First-principles data

With r²SCAN+rVV10, we obtain for monoclinic PbLu6Bi9Te24 (space group Cm) a bulk modulus K of 30 GPa. With r²SCAN, we obtain for orthorhombic Tm3Pt2Ga9(031) surface (space group Immm) an electron work function of 3.85 eV. With HSE06, we obtain for cubic Ca3Zn3Te2O12 (space group Ia-3d) a calculated direct band gap of 4.29 eV. Calculations on cubic VCrCo2 (space group Fm-3m) with r²SCAN yield a G of 94 GPa and a modulus of elasticity in tension of 245 GPa. With r²SCAN, we obtain for cubic SrCuAs (space group P2_13) a formation energy of -0.82 eV atom⁻¹. With r²SCAN, we obtain for Hf5Ti2N8 (space group C2/m) a total magnetic moment per atom of 0.00 μB per atom. Calculations on low-pressure Mg3BN3(21-30) surface with r²SCAN+rVV10 yield a surface energy γ of 1.36 J m-2. With HSE06, we obtain for monoclinic ZnHfTa2O8 (space group C2/c) a static relative permittivity of 22.2. With r²SCAN, we obtain for cubic PtIn2 (space group Fm-3m) a formation energy of -0.61 eV atom⁻¹. Calculations on Lu3Ni7B2 (space group P63/mmc) with r²SCAN yield a bulk modulus K of 161 GPa. With r²SCANh, we obtain for triclinic CuZn6Be6SnS14 (space group P1) a mean atomic volume of 17.6 Å³/atom. Calculations on hexagonal Ta2SiC(10-10) surface (space group P6_3/mmc) with r²SCAN yield a surface energy γ of 2.06 J m-2. With r²SCAN, we obtain for monoclinic LiCu3ZnSi2S7(041) surface (space group Cc) (remark: may be polar) a surface energy γ of 0.48 J m-2. Calculations on hexagonal WReC (space group P6_3mc) with r²SCAN yield a bulk modulus K of 381 GPa. With r²SCAN, we obtain for orthorhombic SrLaSnSbO7(011) surface (space group Imma) a surface energy γ of 1.47 J m-2. With r²SCAN+D4, we obtain for monoclinic LiGeSe2 (space group P2_1/c) a formation energy of -0.70 eV atom⁻¹. In the lab, NaCrGe2O6 (C2/c) shows a volume of 11.41 Å³/atom (295 K, diffraction). With r²SCAN+U, we obtain for NaCrGe2O6 pyroxene a mean atomic volume of 11.4 Å³/atom. Calculations on orthorhombic Fe2Co3NiGaSi(010) surface (space group Pmn2_1) with r²SCAN yield a r²SCAN adsorption energy E_ads of molecularly adsorbed H2O of -0.51 eV. With r²SCAN+rVV10, we obtain for monoclinic BiAl3Te6 (space group C2/m) a mean atomic volume of 33.3 Å³/atom. With RPA, on RPBE's structures, we obtain for hexagonal Ta2NbN3(10-11) surface (space group P-6) a RPA adsorption energy of CO of -1.22 eV. With r²SCAN, we obtain for tetragonal Nd3Ge2Si4N11 (space group P4bm) a crystallographic density D_x of 5.42 g/cc and a signed distance to the hull of all other phases (positive above) of 17 meV atom⁻¹. With r²SCAN, we obtain for trigonal Fe2Co3Al (space group P-3m1) a crystallographic density D_x of 7.67 g/cc, a signed distance to the hull of all other phases (positive above) of -5 meV atom⁻¹, a cohesive energy E_c of 4.86 eV atom⁻¹ and a N(E_F) of 0.16 per eV per atom. Calculations on Ca2NF (space group I41/amd) with r²SCAN yield a calculated E_g of 2.22 eV. With r²SCAN, we obtain for tetragonal RbNbO3(110) surface (space group P4mm) an ionization potential of 6.28 eV.